Calculated properties

At the r2SCAN+rVV10 level, AuK₃Sn₄ (Pmmn) shows a volume of 35.2 Å³ per atom.
According to r²SCAN, Hf₂PdSb₃ (P-4m2) has a volume of 22.1 Å³ per atom.
According to r2SCAN+U, O₅SbV (C2/c) has a volume of 13.8 Å³ per atom.
At the r²SCAN level, GaMg₃N (Pm-3m) shows a volume of 15.4 Å³ per atom.
According to r²SCAN, AsScTi (P4/nmm) has a volume of 17.9 Å³ per atom.
According to PBE0, corundum-type In2O3 (R-3c) has a volume of 12.7 Å³ per atom. As measured, it has a volume of 12.61 Å³/atom (diffraction).
At the r2SCAN+rVV10 level, Li₂MgO₄Ti (I-4m2) shows a volume of 8.8 Å³ per atom.
At the r²SCAN level, CaMgY (P4/nmm) shows a volume of 32.7 Å³ per atom.
According to r²SCAN, CaCu2Si (P63/mmc) has a volume of 17.7 Å³ per atom.
At the r²SCAN level, Ce2MgCu2 (P4/mbm) shows a volume of 23.4 Å³ per atom.
At the r²SCAN level, Na₂O₄SnZn (P2/m) shows a volume of 11.4 Å³ per atom.
According to r²SCAN, Co₁₅Fe₂Y₂ (R-3m) has a volume of 12.7 Å³ per atom.
According to r²SCAN, HSeU (P-6m2) has a volume of 18.2 Å³ per atom.
At the r²SCAN level, RbAgPS3 (C2/m) shows a volume of 26.2 Å³ per atom.
According to r2SCAN+rVV10, Nb₂S₉ (P-1) has a volume of 22.4 Å³ per atom.
At the r²SCAN level, Cd₂InPd (P6₃/mmc) shows a volume of 20.2 Å³ per atom.
According to r2SCAN+rVV10, Ca(SH)I (P63mc) has a volume of 26.9 Å³ per atom.
At the r2SCAN+D4 level, Bi₄S₂Se (R-3m) shows a volume of 29.4 Å³ per atom.
At the r2SCAN+U level, GeNiO₆Te (P4₂nm) shows a volume of 10.3 Å³ per atom.
At the HSE06+D3 level, Pb3P4O13 (P-1) shows a volume of 13.6 Å³ per atom. Experiment gives it a volume of 13.81 Å³/atom (diffraction).
At the r2SCAN+rVV10 level, Cd₃Mg₂S₄Te (Cm) shows a volume of 25.6 Å³ per atom.
At the r²SCAN level, Pd₄PrSb₂ (P4₂/mnm) shows a volume of 19.7 Å³ per atom.
At the r²SCAN level, CdCu₂GeS₂Te₂ (C2) shows a volume of 23.9 Å³ per atom.
At the r2SCAN+rVV10 level, AlHf₃N (Cmcm) shows a volume of 16.5 Å³ per atom.